Calculated properties

SnIn4Sb2Se [I-42m] by DFT (r2SCAN) -> density ρ 5.460 g/cm^3, average nearest-neighbor distance 2.800 angstrom, a 6.480 angstrom, c lattice constant 13.05 angstrom, avg. NN distance at the In site (4 neighbors) 2.812 angstrom
GaCsSe3 [Cc], +4.5% [100]/[010] shear strain by PET-OMat-S (machine-learned potential) -> strain energy 0.806 meV per atom, σ_shear 0.170 GPa
Ni2Au4VTa [C222] by PBEsol+DMFT -> largest paramagnetic-state d-shell local moment at long times 2.548 μB, instantaneous d-shell moment (maximum over sites) 2.954 μB
Ga2In2AsSb3 [R-3m], with the lattice vectors of In2Ga2PSb3 by optPBE-vdW -> theoretical band gap E_g 0.00 eV
B2 MoW, +2% equibiaxial strain in (001) by EAM (force field) (remark: without LO-TO splitting) -> highest optical phonon frequency at Γ 188 cm^-1
Mn4CoPdNi2 [Cmmm], at 10 GPa by PET-OMat-S (machine-learned potential) -> atomic volume 10.8 Å³/atom
Cu6Sc2Ge [C2/m], under an applied pressure of 3 GPa by SevenNet-0 (machine-learned potential) -> atomic volume 14.2 Å³/atom
Co5O8 [F-43m] by DFT (PBEsol) -> atomic volume 9.6 Å³/atom
MgVO3 [Cmcm], -3% biaxial strain in the (010) plane by hybrid DFT (HSE06) -> total magnetic moment per atom 0.20 Bohr magnetons per atom
NiNbGe2 [P4/nmm], no spin by DFT (PBEsol) -> atomic volume 14.6 Å³/atom
WZ indium(III) phosphide, -0.8% equibiaxial strain in (10-10) by DFT (r2SCAN) -> atomic volume 25.5 Å³/atom [experiment: unstrained InP (F-43m): volume = 25.41 Å³/atom (diffraction)]
Al3Ga5Te3Se5 [P3m1] by rev-vdW-DF2 -> CBM effective mass 0.12 mₑ
UAsTe [P4/nmm], +3% equibiaxial strain in (001) by DFT (PBEsol) -> total magnetic moment per atom 0.71 Bohr magnetons per atom [experiment: unstrained UAsTe (I4/mmm): saturation moment per atom = 0.43 μB (magnetization)]
Y2S2Te [I4/mmm], with the lattice vectors of Bi2S2Te by DFT (r2SCAN) -> median of the optical transition energies 4.134 eV
Mo3S4Se2 [Cm], at 2 GPa by HSE06+D3 -> longest Se bond length in the first coordination shell 2.499 angstrom, relative change in volume ΔV/V_0 -4.601 %
Co2PtSiGe [Amm2], at 6 GPa by PET-OMat-S (machine-learned potential) -> atomic volume 13.7 Å³/atom
OsCrNb4B4 [P4/m] by PET-OMat-S (machine-learned potential) -> Voigt–Reuss–Hill shear modulus 152.5 GPa, polycrystalline Young's modulus (Hill) 383.2 GPa, C11 465.2 GPa, C12 145.5 GPa, C13 197.8 GPa, C33 351.4 GPa
AuPtCu7 [Imm2], +1.6% equibiaxial strain in (100) by DFT (r2SCAN) -> D(E) averaged from about 0.2 eV below to about 0.2 eV above E_F 0.317 states/eV per atom, strain energy 4.255 meV per atom, average in-plane stress (σ_xx + σ_yy)/2 (tensile > 0) 3.677 GPa
tantalum arsenide (TaAs) [Fm-3m] by hybrid DFT (HSE06) -> D(E) averaged from about 0.2 eV below to about 0.2 eV above E_F 0.659 states/eV per atom, avg. Fermi velocity v_F 7.263 10⁵ m/s, Voigt–Reuss–Hill shear modulus 61.01 GPa, polycrystalline Young's modulus (Hill) 163.9 GPa, C11 421.3 GPa, C12 51.05 GPa
PtNi2Ti [P4/mmm] by DFT-LDA (remark: doubtful: it includes the strain energy of another functional's geometry) -> formation energy -0.67 eV/atom
Al2SeSCl2 [Pm], +2.4% uniaxial strain along [010] by r2SCAN+D3(BJ) -> energy at which optical absorption first reaches 10 per micrometre 4.910 eV, R at 589 nm 12.13 %, refractive index at 589 nm 2.069, optical extinction coefficient at a wavelength of 589 nm 0.000, refractive index at 193 nm 2.586, optical extinction coefficient at a wavelength of 193 nm 1.627
Mn2Pt3Ni3 [P1] by DFT (PBEsol) -> a 2.659 angstrom, lattice parameter b 4.578 angstrom, c lattice constant 8.505 angstrom, density ρ 14.19 g/cm^3, average nearest-neighbor distance 2.485 angstrom
Ga2TiTa5C2 [Amm2] by r2SCAN+SOC -> formation energy -0.63 eV/atom
KB2SbO6 [R-3] by DFT (r2SCAN) -> CBM effective mass 0.82 mₑ
TiScSrBaO6 [F-43m] by BLYP -> D(E) averaged from about 0.2 eV below to about 0.2 eV above E_F 0.622 states/eV per atom
CuRbCs4Sb2 [R-3m], ε_[1-100] = -1%, uniaxial by DFT-LDA (remark: doubtful) -> directional harmonic mean hole mass ⟨1/m_h*⟩⁻¹ 0.862 mₑ
Cs2LiLuI6 [I4/mmm] by hybrid DFT (HSE06) -> a 8.465 angstrom, c lattice constant 11.96 angstrom, density ρ 4.686 g/cm^3, average nearest-neighbor distance 3.229 angstrom
iron distannide (FeSn2) [Fddd] by PET-OMat-S (machine-learned potential) -> formation energy 0.00 eV/atom
Pb3Ti5 [P6_3/mcm] by mBEEF -> D(E) averaged from about 0.4 eV below to about 0.4 eV above E_F 0.948 states/eV per atom
carbon ditelluride (CTe2) [Pbcn], under an applied pressure of 1.5 GPa by TASK (remark: doubtful) -> CBM effective mass 0.53 mₑ
Cu7ScO12 [Im-3] by DFT (r2SCAN) -> formation energy -0.96 eV/atom
antimony(III) telluride (Sb2Te3) [P-3m1] by PBEsol+D3 -> theoretical band gap E_g 0.26 eV [experiment: Sb2Te3 (phase not stated): band gap = 0.3 eV (approximate value, p-type)]